Simulation summary

- SnGe4 (Imma), +1.2% biaxial strain in the (100) plane: PBEsol (remark: without LO-TO splitting) ω$_{max}$(Γ) 263 cm⁻¹
- RbKSb2S4 (No. 5), biaxially strained by -0.8% in the (001) plane: PBEsol (remark: without LO-TO splitting) ω$_{max}$(Γ) 326 cm⁻¹
- tin sesquioxide (C2/m), (001) plane strained biaxially by +1%: MACE-MPA-0+D3(BJ) (machine-learned potential) (remark: without LO-TO splitting) ω$_{max}$(Γ) 573 cm⁻¹
- L12 titanium trialuminide, (001) plane strained biaxially by -0.5%: PET-MAD-S 1.6 (machine-learned potential) (remark: without LO-TO splitting) ω$_{max}$(Γ) 369 cm⁻¹
- In$_{2}$Ga$_{5}$P$_{6}$Sb (R3m): PET-OMAD-S (machine-learned potential) (remark: without LO-TO splitting) ω$_{max}$(Γ) 365 cm⁻¹
- InGaBAlP4 (Pm), -3.6% uniaxial strain along [001], other dimensions held: r2SCAN (remark: without LO-TO splitting) ω$_{max}$(Γ) 671 cm⁻¹
- EuMg$_{2}$Au (Cmcm): HSE06 (remark: without LO-TO splitting) ω$_{max}$(Γ) 227 cm⁻¹
- LiAuH$_{2}$ (R-3m), uniaxially strained by -2% along [11-20]: LDA (remark: without LO-TO splitting) ω$_{max}$(Γ) 2009 cm⁻¹
- Ta5VC6 (P-3m1): PET-OMat-S (machine-learned potential) (remark: without LO-TO splitting) ω$_{max}$(Γ) 661 cm⁻¹
- Mo$_{3}$Ag (Pm-3n): MACE-MPA-0 (machine-learned potential) (remark: without LO-TO splitting) ω$_{max}$(Γ) 180 cm⁻¹
- Sr$_{2}$In$_{3}$Sn (Cm): PET-OMAD-S (machine-learned potential) (remark: without LO-TO splitting) ω$_{max}$(Γ) 186 cm⁻¹
- Hg$_{2}$SeTe (R3m), (11-20) plane strained biaxially by +4.5%: r2SCAN (remark: without LO-TO splitting) ω$_{max}$(Γ) 152 cm⁻¹
- Sr4Te3 (R-3m): PBEsol (remark: without LO-TO splitting) ω$_{max}$(Γ) 149 cm⁻¹
- L12 PtPd$_{3}$, (001) plane strained biaxially by -3%: HSE06 (remark: without LO-TO splitting) ω$_{max}$(Γ) 234 cm⁻¹
- ZrMoN (P4/nmm): PBEsol (remark: without LO-TO splitting) ω$_{max}$(Γ) 562 cm⁻¹
- GaCoF6 (R-3): r2SCAN (remark: doubtful: the run may have ended in a false, metastable or unconverged electronic or spin state; without LO-TO splitting) ω$_{max}$(Γ) 641 cm⁻¹
- Y2Sc2Si2N (I4/mmm): PBEsol (remark: without LO-TO splitting) ω$_{max}$(Γ) 551 cm⁻¹
- Sr$_{2}$HfZrP$_{4}$ (P2/m): r2SCAN (remark: without LO-TO splitting) ω$_{max}$(Γ) 327 cm⁻¹
- L12 Ni$_{3}$Sn (Pm-3m), +3% biaxial strain in (001), no Poisson relaxation: PBEsol (remark: without LO-TO splitting) ω$_{max}$(Γ) 233 cm⁻¹
- tantalum phosphide (I4$_{1}$md): PET-MAD-S 1.6 (machine-learned potential) (remark: without LO-TO splitting) ω$_{max}$(Γ) 392 cm⁻¹ [experiment: highest zone-centre phonon 411 cm⁻¹ (single crystal, Raman at room temperature)]
- MgZn$_{3}$S$_{4}$ (P3m1), in the MgCd$_{3}$S$_{4}$ lattice: PBEsol (remark: without LO-TO splitting) ω$_{max}$(Γ) 305 cm⁻¹
- HfFe$_{5}$ (F-43m), uniaxially strained by +2.4% along [110]: PBEsol (remark: without LO-TO splitting) ω$_{max}$(Γ) 416 cm⁻¹
- CoPt2NiSi2 (R3m): HSE06 (remark: without LO-TO splitting) ω$_{max}$(Γ) 389 cm⁻¹
- CdZn$_{3}$Se$_{2}$Te$_{2}$ (R3m): Stillinger-Weber (force field) (remark: without LO-TO splitting) ω$_{max}$(Γ) 309 cm⁻¹
- tungsten disilicide (P6$_{4}$22), in the MnSi$_{2}$ lattice: HSE06 (remark: without LO-TO splitting) ω$_{max}$(Γ) 537 cm⁻¹ [experiment: WSi2 (I4/mmm): highest zone-centre phonon 450 cm⁻¹ (film, Raman scattering)]
- GeSi$_{7}$ (P-4m2), (001) plane strained biaxially by +4.5%: PBEsol (remark: without LO-TO splitting) ω$_{max}$(Γ) 462 cm⁻¹
- KLi$_{2}$SbS$_{4}$ (I-42m), +4.5% shear deformation between [110] and [001]: r2SCAN (remark: without LO-TO splitting) ω$_{max}$(Γ) 387 cm⁻¹
- CrCdGaF$_{6}$ (P312): SevenNet-l3i5 (machine-learned potential) (remark: without LO-TO splitting) ω$_{max}$(Γ) 467 cm⁻¹
- Cd$_{4}$HgS$_{4}$Te (Imm2), (001) plane strained biaxially by +2%: PBEsol (remark: without LO-TO splitting) ω$_{max}$(Γ) 269 cm⁻¹
- W$_{3}$Mo$_{5}$ (C2): PBEsol (remark: without LO-TO splitting) ω$_{max}$(Γ) 270 cm⁻¹
- PtNO$_{2}$F$_{6}$ (Cmmm), at 1.5 GPa: r2SCAN+D3(BJ) (remark: without LO-TO splitting) ω$_{max}$(Γ) 2450 cm⁻¹
- barium tritelluride (Cmcm): r2SCAN (remark: without LO-TO splitting) ω$_{max}$(Γ) 188 cm⁻¹